Simulation summary

Crystal, Space group, System, observed, Functional, Remark, Result
thortveitite-type Sc2Si2O7, -, -, -, DFT (r2SCAN), -, bulk modulus B 173 GPa
InGeSe, "R-3m, no. 166", -, -, hybrid DFT (HSE06), -, "theoretical smallest direct band-gap energy Eg,dir 0.78 eV; theoretical band gap with SOC 0.75 eV"
ZrTiAs (zirconium titanium arsenide), "Pnma, no. 62", spin-unpolarized, -, r2SCAN+rVV10, -, crystal density 6.75 g/cm^3; E_coh per atom 5.77 eV per atom; D(EF) 0.839 per eV per atom
Cu2B2TeS3, "C2, no. 5", -, -, hybrid DFT (HSE06), -, "theoretical smallest direct band-gap energy Eg,dir 2.10 eV; theoretical band gap with SOC 2.08 eV"
Sr-Ag-Al compound SrAg8Al4, "I4/mmm, no. 139", -, -, r2SCAN+rVV10, -, magnetic moment 0.00 μ_B/atom
rock-salt ZnO, "Fm-3m, no. 225", -, "bulk modulus = 194 GPa (powder, 300 K, high-pressure X-ray diffraction)", r2SCAN+rVV10, -, bulk modulus B 199 GPa
(NH4)2PtCl6, Fm-3m, -, -, hybrid DFT (HSE06), -, theoretical band gap 3.02 eV
TiGe (titanium germanide), "Pnma, no. 62", (110) face, -, DFT (r2SCAN), -, workfunction 4.05 eV
V3CAs(130) slab, "Cmcm, no. 63", -, -, r2SCAN+rVV10, -, workfunction 4.35 eV
Hf-Ni-Al compound Hf2Ni3Al5, "Fm-3m, no. 225", "(311) face, spin-unpolarized", -, DFT (r2SCAN), -, surface energy per unit area 1.67 J/m^2
CdZnSn2Sb4 (cadmium zinc tin antimonide), "I-4, no. 82", -, -, hybrid DFT (HSE06), -, theoretical band gap 0.36 eV
zinc-blende GaP, -, -, "density = 4.13 g/cm³ (zincblende, 300 K), cohesive energy = 174 kcal/mol (zincblende)", r2SCAN+rVV10, -, crystal density 4.16 g/cm^3; decomposition energy ΔEd (compound minus competing phases) -433 meV atom⁻¹; E_coh per atom 3.80 eV per atom
D03 Cu3Al, -, -, "Cu3Al (bcc, Im-3m): Young's modulus = 81.4 GPa (polycrystal, 873 K)", DFT (r2SCAN), -, G 43 GPa; Young's modulus 118 GPa
Zr2Ta2C3 (zirconium tantalum carbide), "C2/m, no. 12", -, -, DFT (r2SCAN), -, crystal density 10.09 g/cm^3; decomposition energy ΔEd (compound minus competing phases) 7 meV atom⁻¹; E_coh per atom 8.03 eV per atom; D(EF) 0.29 per eV per atom
La4Ir6O19 (lanthanum iridium oxide), "I23, no. 197", -, -, DFT (r2SCAN), -, largest atom-resolved magnetic moment 0.62 Bohr magnetons; μ0M 0.06 T; ferromagnetic stabilization energy relative to the lowest competing magnetic order -8 meV per magnetic atom
La2Sn2O7 (lanthanum tin oxide), "P-1, no. 2", (001) face, -, DFT (r2SCAN), with the H2O split, adsorption energy E_ads of H2O on a surface metal or metalloid cation -2.02 eV
Ba2BiInSe5, Cmc21, -, -, hybrid DFT (HSE06), -, magnetic moment 0.00 μ_B/atom
AgNiPd2O6 (silver nickel palladium oxide), "Cmmm, no. 65", "neutral oxygen vacancy defect, μ_O at the O-rich limit", -, DFT (r2SCAN), -, defect formation enthalpy ΔHf 1.63 eV
Bi2WO6 (bismuth tungsten oxide), "Aea2, no. 41", -, -, hybrid DFT (HSE06), -, theoretical band gap 3.55 eV
FeCr8Mo7F48 (iron chromium molybdenum fluoride), "R-3, no. 148", -, -, DFT (r2SCAN), the magnetic order is undecided, largest atom-resolved magnetic moment 4.00 Bohr magnetons; μ0M 0.03 T; ferromagnetic stabilization energy relative to the lowest competing magnetic order -17 meV per magnetic atom
In2Te5(I), -, oxygen interstitial, -, "the study of a defect (r2SCAN+rVV10, against HSE06's band edges)", -, defect formation energy at mid-gap under the most favorable growth conditions 1.14 eV; energy to form the interstitial from its elemental reservoir at a mid-gap Fermi level -1.33 eV
Ba2CdAs2 (barium cadmium arsenide), "Cmc21, no. 36", temperature: 300, -, "Boltzmann equation in PET-MAD, on a structure that the potential relaxed and DFT didn't", -, "proportion of lattice thermal conductivity due to interband phonon tunnelling at 300 K (Boltzmann transport, machine-learned interatomic potential) 9.89 %; MLIP-BTE ratio of four-phonon to total scattering for heat-conducting modes at T = 300 K 6.8 %; phonon MFP at 50% of cumulative κL at 300 K from the Boltzmann transport equation with an MLIP 19.6 nm; κph(300 K) along a from Boltzmann transport with a machine-learned force field 1.60 W/m-K; κL along b at 300 K (BTE, MLIP) 0.80 W/m-K; c-axis lattice thermal conductivity at 300 K from the Boltzmann transport equation with a machine-learned potential 1.08 W/m-K"
Mn-Fe compound Mn5Fe, "C2/m, no. 12", -, -, DFT (r2SCAN), 39% if the elements aren't told apart, surface area fraction of the dominant form on the equilibrium crystal shape 21 %
Y-Zr-Ga compound YZrGa3, "Cmmm, no. 65", -, -, DFT (r2SCAN), -, volume per atom 20.3 Å^3/atom